wurtzite CdSe (space group P63mc); r2SCAN+D4; bulk modulus B 53 GPa; vs expt.: bulk modulus = 53 GPa (wurtzite)
bcc potassium; r2SCAN+D4; second-order elastic constant C33 4.1 GPa; second-order elastic constant C44 2.6 GPa; second-order elastic constant C66 2.6 GPa; vs expt.: C44 = 1.88 GPa (cubic, single crystal, 295 K)
alpha-sodium antimony disulfide; r2SCAN+rVV10; cell volume per atom 23.6 Å³/atom; vs expt.: NaSbS2 (P-1): volume = 23.95 Å³/atom (diffraction)
chalcopyrite CdSiAs2 (space group I-42d); LAK; unit-cell parameter a 6.020 Å; c lattice constant 11.057 Å; vs expt.: a = 5.884, c = 10.882 Å (chalcopyrite, 298 K)
T′-Nd2CuO4 (space group I4/mmm); revPBE (remark: the same as without the splitting, since it is a metal in revPBE); ω_max(Γ) with LO-TO splitting 481 cm⁻¹
monoclinic Ga2S3 (space group Cc); r2SCAN+D4; calculated Eg (direct) 2.38 eV; vs expt.: band gap = 3.2 eV
La₂O₂(SO₄) (lanthanum oxysulfate) (space group No. 15); SCAN; cell volume per atom 13.6 Å³/atom
RbCaF3 (space group Pm-3m); PBEsol; bulk modulus B 53 GPa; vs expt.: bulk modulus = 50.33 GPa (perovskite, 298 K, adiabatic, ultrasonic pulse)
beta-Ga2O3 (space group C2/m), on the r2SCAN structure; diffusion Monte Carlo; atomization energy per atom 5.20 eV/atom; vs expt.: cohesive energy = 4.9031 eV per atom (β, monoclinic, 0 K)
LiSrAl3N4 (space group P-1), on the r2SCAN structure; evGW0; calculated Eg (direct) 5.30 eV
Sn₂P₂Se₆ (tin selenohypodiphosphate) (space group No. 14); r2SCAN+D3; calculated Eg (direct) 1.53 eV; vs expt.: band gap = 1.73 eV (single crystal)
NiO (space group Fm-3m), on the r2SCAN+U structure; r2SCAN+U with independent particles and G0W0's gap, at 589 nm; refractive index 2.40; birefringence 0.000467; vs expt.: refractive index = 2.37 (at 670.8 nm), size of the birefringence = 0.003 (at 590 nm, thin layer, single antiferromagnetic domain below Néel temperature, optic axis [111], approximate)
LuCo₃ (space group No. 166); vdW-DF3-opt2; cell volume per atom 13.7 Å³/atom
monoclinic cupric oxide; HSEsol (remark: the highest of several in any direction); ωLO(q → 0) 681 cm⁻¹
niggliite (PtSn); PBE; cell volume per atom 20.9 Å³/atom; vs expt.: volume = 19.81 Å³/atom (diffraction)
Ce₇Ni₃ (space group No. 186); vdW-DF-cx (remark: it relaxed far from the starting structure); enthalpy of formation -0.12 eV/atom